First-principles data

GGA-PBE run on Nb1 Se2, two-dimensional (2D) nanosheet finished: theoretical bandgap energy = 0.00 eV
PET-OMat-S (machine-learned potential) run on B4 Co1 Fe2 Ni1 [Pmm2, no. 25], superlattice with 1/1 periodicity finished: E_form = -0.33 eV/atom
MACE-MPA-0 (machine-learned potential) run on Nb2AsP [Pmn21], 2 + 2 superlattice finished: average volume per atom = 16.5 Å^3/atom
PBE+D3(BJ) run on InS, sheet finished: E_form = -0.53 eV/atom
GGA-PBEsol run on Co6 Ni1 Pd1 [Pmn21, no. 31], superlattice with 2/2 periodicity finished: D_calc = 9.807 g cm⁻³, mean distance to the closest neighbouring atom = 2.442 Å, a-axis length = 2.519 Å, unit cell dimension b = 16.12 Å, c lattice constant = 4.326 Å, average distance between Pd and its 12 nearest neighbours = 2.526 Å
HSE run on Ge3 S2 Sn1 Te2 [Pm, no. 6] finished: theoretical bandgap energy = 0.87 eV
DFT-LDA run on wurtzite HgS [P63mc, no. 186] finished: average volume per atom = 24.8 Å^3/atom; vs experiment: HgS (F-43m): volume = 25.05 Å³/atom (diffraction)
GGA-PBE run on B2 MgLi finished: average volume per atom = 20.1 Å^3/atom
PET-MAD-S 1.6 (machine-learned potential) run on chalcopyrite CuAlSe2 finished: E_form = -0.76 eV/atom
PBE+D3(BJ) run on In2Te3, sheet, two layers, parallel, Te over a deeper Te finished: a-axis length = 4.252 Å, mean distance to the closest neighbouring atom = 2.927 Å, thickness t measured between outermost atomic centres = 16.29 Å, vertical separation of the two layer centers = 9.383 Å
HSE06@PBE run on S1 Se3 Sn2 [P3m1, no. 156] finished: theoretical bandgap energy = 1.13 eV
GFN1-xTB (tight binding) run on zinc-blende AlP finished: average volume per atom = 21.5 Å^3/atom
r²SCAN run on Ba1 Hf2 O6 Pb1 [P4/mmm, no. 123] finished: theoretical bandgap energy = 3.95 eV
HSEsol run on In1 Se1, two-dimensional (2D) nanosheet, bilayer, parallel stacking, Se above a hollow site finished: E_vac − E_CBM = 4.44 eV
GGA-PBEsol run on Al1 Hf3 Sn1 Zr3 [R-3, no. 148], superlattice with 2/2 periodicity finished: electronic DOS in a window of about ±0.4 eV centered on the Fermi energy = 1.129 states/eV per atom
PBE+D3(BJ) run on Mo1 S3 Se1 W1 [P3m1, no. 156], superlattice with 1/1 periodicity finished: D_calc = 7.030 g cm⁻³, mean distance to the closest neighbouring atom = 2.426 Å, a-axis length = 3.182 Å, c lattice constant = 12.25 Å, average distance between W and its 6 nearest neighbours = 2.466 Å, average distance between Mo and its 6 nearest neighbours = 2.406 Å